| compound | space group | system | measured | functional | remark | result |
|---|---|---|---|---|---|---|
| cubic silicon pyrophosphate | Pa3̄ | - | - | PBEsol, harmonic, on the crystal relaxed again in that | - | highest vibrational frequency at Γ including longitudinal-transverse optical splitting 1328 cm⁻¹ |
| cubic BAs | F-43m | - | volume = 13.63 Å³/atom (diffraction) | r2SCAN+D4 | - | V/N 13.5 A^3/atom |
| erlichmanite (osmium disulfide) | - | - | a = 5.62 Å (erlichmanite, approximate value) | r2SCAN+D3 | - | a 5.617 Å |
| SnP₂S₆ | R3 | r2SCAN+rVV10 optimized structure | band gap = 2.3 eV (layered rhombohedral R3, single crystal, UV-Vis-NIR transmission) | DD-r2SCANH with spin-orbit coupling | - | calculated bandgap energy 2.51 eV |
| half-Heusler TiPtSn | - | - | a = 6.16 Å (diffraction) | GGA-PBE | - | a 6.230 Å |
| NaCrSi2O6 | C2/c | - | a = 9.579, b = 8.722, c = 5.267 Å (single crystal, 297 K, single-crystal X-ray diffraction, on the paper's own axes) | GGA-PBEsol | - | a 9.607 Å; b lattice parameter 8.685 Å; c-axis length 5.269 Å; lattice parameter β 107.56 deg |
| silver iodate (AgIO₃) | Pca2₁ | r2SCAN+rVV10 optimized structure | band gap = 3.4 eV (approximate value) | HISS | - | calculated smallest direct band-gap energy Eg,dir 4.66 eV |
| FeGe(OH)₆ | P1 | - | - | r2SCAN0 | - | calculated smallest direct band-gap energy Eg,dir 4.65 eV |
| CuFeSe2 | P-42m | - | - | r2SCAN meta-GGA | - | Fe spin moment 3.29 Bohr magnetons |
| Tl₂Hg₃S₄ | C2/c | - | - | HSEsol | - | a 11.554 Å; b lattice parameter 6.667 Å; c-axis length 13.046 Å; lattice parameter β 113.97 deg |
| 2H-molybdenum diselenide | - | - | a = 3.288 Å (2H) | GGA-PBEsol | - | a 3.269 Å; c-axis length 13.123 Å |
| cubic indium(III) arsenide | F4̄3m | - | highest zone-centre phonon = 216.3 cm⁻¹ (Raman line scan) | GGA-PBEsol | without LO-TO splitting | highest phonon wavenumber at q = 0 (without LO–TO splitting) 209 cm⁻¹ |
| KBaB₅O₉ | P2₁/c | - | volume = 12.29 Å³/atom (296 K, diffraction) | rVV10 | - | V/N 12.4 A^3/atom |
| Ba₅In₄Te₄S₇ | Imm2 | - | volume = 31.43 Å³/atom (293 K, diffraction) | PBE0 | - | V/N 32.2 A^3/atom |
| tungsten(VI) oxytetrachloride (WOCl₄) | I4 | - | - | r2SCAN0 | - | calculated bandgap energy 3.92 eV |
| gamma-CsPbI3 | Pnma | - | formation enthalpy = -538.9 kJ/mol, or -1.117 eV/atom (solution calorimetry in DMSO) | GGA-PBEsol | - | formation energy per atom -1.00 eV per atom |
| Ti₂GaN | P6₃/mmc | - | - | BEEF-vdW | - | formation energy per atom -1.15 eV per atom |
| cubic lanthanum dihydride | - | - | a = 5.667 Å (fluorite, X-ray diffraction) | vdW-DF2 | - | a 5.774 Å |
| zinc-blende cadmium telluride | F4̄3m | - | C44 = 20.18 GPa (293 K) | r2SCAN+rVV10 | - | stiffness matrix element C33 53.1 GPa; stiffness matrix element C44 19.4 GPa; stiffness matrix element C66 19.4 GPa |
| cerium hexaboride (CeB₆) | Pm3̄m | - | ordered moment = 0.7 μB (CaB6 type, for Ce, 1.3 K) | HSEsol | - | Ce spin moment 0.99 Bohr magnetons |
| cesium hexaiodostannate (Cs₂SnI₆) | Fm3̄m | - | - | RPBE | - | formation energy per atom -0.92 eV per atom |
| scheelite strontium tungstate | I4₁/a | - | - | B3LYP | - | V/N 15.3 A^3/atom |
| CaC2 | I4/mmm | - | formation enthalpy = -59.8 kJ/mol, or -0.207 eV/atom (C11, 298 K) | PBE+D3 | - | formation energy per atom 0.00 eV per atom |
| 3R-copper indium oxide | - | - | - | vdW-DF2 | - | formation energy per atom -1.35 eV per atom |